Calculated properties

KGdAsP [P212121] / PBE+U / magnetic moment per atom: 0.0 μ_B/atom
wurtzite ZnSe [P63mc] / PET-OMat-S (machine-learned potential) / volume: 24 Å³ per atom [expt.: volume = 22.39 Å³/atom (diffraction)]
GaB2N2P [P3m1] / rev-vdW-DF2 / formation energy: -0.7 eV per atom
LaYO$_3$ [P3m1, no. 156] / LAK (remark: doubtful: it includes the strain energy of another functional's geometry) / formation energy: -3.8 eV per atom
AuInF$_4$ [Cmmm, no. 65] / PBE+D3 (remark: doubtful: it includes the strain energy of another functional's geometry) / formation energy: -1.7 eV per atom
Pb2SnTiO6 [P4mm], started as P4mm / DFT (r2SCAN) (remark: doubtful: it includes the strain energy of another functional's geometry) / formation energy: -2.1 eV per atom
CuC$_6$ [P6/mmm, no. 191], on the lattice of AuC6 / GFN1-xTB (tight binding) (remark: doubtful: it relaxed to a cell whose proportions differ from the given one's by over 8%) / electronic DOS in a window of about ±0.2 eV centered on the Fermi energy: 0.150 states/eV per atom
NiCo$_2$Al$_6$ [P4/mmm, no. 123], at 4 GPa / EAM (force field) / volume: 16 Å³ per atom
NaLiCu$_2$Se$_2$ [Immm, no. 71] / HSEsol / computed E$_g$ (direct): 1.848 eV
CsSrBr$_3$ [Pnma, no. 62], +3% biaxial strain in the (001) plane / PBE0@PBE / computed E$_g$ (direct): 6.264 eV
MnAu$_2$ [I4/mmm, no. 139], +2.4% biaxial strain in the (001) plane / optB86b-vdW / volume: 17 Å³ per atom
CoCuAl2 [P4/mmm] / PET-OMat-S (machine-learned potential) / lowest Γ-point phonon frequency excluding acoustic modes (imaginary reported as negative): 148.6 cm-1
MgZnSeTe [R3m, no. 160] / DFT (PBEsol) / Θ$_D$ (elastic): 223.2 K
Th$_2$MnN$_3$ [C2/m, no. 12] / optB86b-vdW / electronic DOS in a window of about ±0.4 eV centered on the Fermi energy: 0.459 states/eV per atom / largest local magnetic moment (spin contribution): 2.020 Bohr magnetons
V$_3$CrO$_8$ [C2/m, no. 12], +1.5% biaxial strain in the (100) plane / PET-OMat-S (machine-learned potential) / ΔE vs. the undeformed cell: 3.266 meV per atom / mean in-plane stress σ$_∥$ (positive = tensile): 3.372 GPa
In$_2$BSb$_3$ [P$\bar{3}$m1, no. 164] / DFT (PBEsol) / volume: 23 Å³ per atom
rock-salt RbF [Fm$\bar{3}$m, no. 225] / DFT (PBEsol) / static relative permittivity: 7 [expt.: static permittivity = 6.5 (table mostly at 300 K)]
wurtzite AlAs [P6$_3$mc, no. 186] / AM05 / volume: 23 Å³ per atom [expt.: AlAs (F-43m): volume = 22.67 Å³/atom (diffraction)]
Bi$_2$Te$_2$S, two-dimensional structure, +3.6% uniaxial strain along a shortest lattice vector, other dimensions held / PW91 (remark: doubtful) / hole effective mass m$_h$* harmonically averaged over directions: 0.266 m_0
TaNBr [P$\bar{3}$m1, no. 164], +1.5% biaxial strain in the (0001) plane / PBE+D3(BJ) / electronic DOS in a window of about ±0.4 eV centered on the Fermi energy: 0.534 states/eV per atom / ΔE vs. the undeformed cell: 8.003 meV per atom / mean in-plane stress σ$_∥$ (positive = tensile): 4.787 GPa
Cd$_2$ZnSeTe$_2$ [P3m1, no. 156], -0.75% biaxial strain in the (0001) plane / DFT (PBE) / computed energy band gap: 0.4 eV
CrMoN$_2$ [Pmm2, no. 25], -1% biaxial strain in the (001) plane / DFT (PBE) / computed energy band gap: 0.0 eV
BiP [R3m, no. 160] / DFT (PBE) (remark: doubtful: so small a gap may close between the k-points) / computed energy band gap: 0.1 eV
BC8 Si, +1.5% biaxial strain in the (001) plane / SCC-DFTB (tight binding) / lowest Γ-point phonon frequency excluding acoustic modes (imaginary reported as negative): 172.2 cm-1